crystal & symmetry & case & functional & remark & theoretical E$_{gap}$ [eV] & experiment \\
\hline
monoclinic magnesium wolframate & - & -2% (010) biaxial strain & HSE06@PBE & - & 5.11 & unstrained MgWO4 (wolframite, P2/c): band gap = 4.06 eV (direct, optical absorption) \\
In$_4$AlPAs$_4$ & Cm & -3% (010) biaxial strain & DFT (PBEsol) & - & 0.23 & - \\
intermetallic Pt$_3$Hg & Pm$\bar{3}$m & +1.6% (111) biaxial strain, out-of-plane dimension fixed & DFT-LDA & - & 0.00 & - \\
2H ε-gallium monoselenide & - & - & DFT-LDA & - & 0.58 & band gap = 2.0 eV (300 K) \\
B4 magnesium monoxide & - & - & TPSS & - & 3.71 & MgO (rock salt, Fm-3m): band gap = 7.7 eV \\
NbP (niobium monophosphide) & P$\bar{6}$m2 & - & PBE+rVV10L & - & 0.00 & NbP (non-centrosymmetric tetragonal, I41md): band gap = 0 eV (metallic, no gap) \\
Zr$_2$GeSiO$_8$ & Cmmm & - & HSE06@PBE & - & 3.07 & - \\
LaNbO$_4$ (lanthanum orthoniobate) & P$\bar{4}$m2 & lattice parameters set to YNbO$_4$ values & DFT (PBE) & - & 1.15 & unstrained LaNbO4 (monoclinic fergusonite, C2/c): band gap = 4.35 eV (powder, UV-vis diffuse reflectance) \\
intermetallic Ta$_3$Nb$_2$Ru$_5$ & P2/m & - & DFT (PBE) & - & 0.00 & - \\
Lu4AlNbO10 & Cc & +4.5% biaxial strain in the (001) plane & HSE03 & - & 4.90 & - \\
Mn$_2$As (dimanganese arsenide) & P4/nmm & antiferromagnetic order between adjacent (110) planes & DFT (PBEsol) & - & 0.00 & - \\
ZrO$_2$ (zirconium(IV) oxide) & P4$_2$/nmc & uniaxial strain ε = +3% along [001] & HSE06@PBE & - & 6.19 & unstrained ZrO2 (tetragonal, P42/nmc): band gap = 5.8 eV \\
intermetallic Ru$_2$CoCu & Pmmm & -3% (001) biaxial strain & DFT (PBE) & doubtful & 0.00 & - \\
In4HfZrSi2O14 & Cm & on the lattice of Y4HfZrSi2O14 & SCAN & - & 3.13 & - \\
Sr$_4$RhTaO$_8$ (strontium rhodium tantalum oxide) & C2/m & - & r2SCANh & - & 1.71 & - \\
ScAlN$_2$ (scandium aluminum nitride) & P4/mmm & - & DFT (PBEsol) & - & 0.65 & - \\
CrB-type yttrium monosilicide & - & - & r2SCAN meta-GGA & - & 0.00 & band gap = 0 eV (metallic, no gap) \\
NbHfSe$_2$Te$_2$ & P$\bar{6}$m2 & under an applied pressure of 3 GPa & PW91 & - & 0.00 & - \\
rock-salt SrTe & Fm-3m & -2.4% biaxial strain in the (111) plane & GW (G0W0@PBE) & - & 2.55 & unstrained SrTe (Fm-3m): smallest direct gap = 3.6 eV (optical spectroscopy) \\
moganite (silicon(IV) oxide) & - & - & PBE0@PBE & - & 8.41 & SiO2 (quartz, P3121): band gap = 9.0 eV (approximate) \\
W$_2$GeSi$_3$ & Cm & - & r2SCAN+rVV10 & - & 0.00 & - \\
zinc-blende InP & F-43m & - & GW (G0W0@LDA) & - & 1.39 & band gap = 1.42 eV \\
monoclinic caustic soda & P2$_1$/m & uniaxial strain ε = -2% along [100] & HSE06@PBE & - & 4.58 & - \\
Bi$_2$Se$_3$ (dibismuth triselenide) & Pnma & - & DFT-LDA & - & 0.70 & Bi2Se3 (rhombohedral tetradymite, R-3m): band gap = 0.22 eV (10 K, luminescence) \\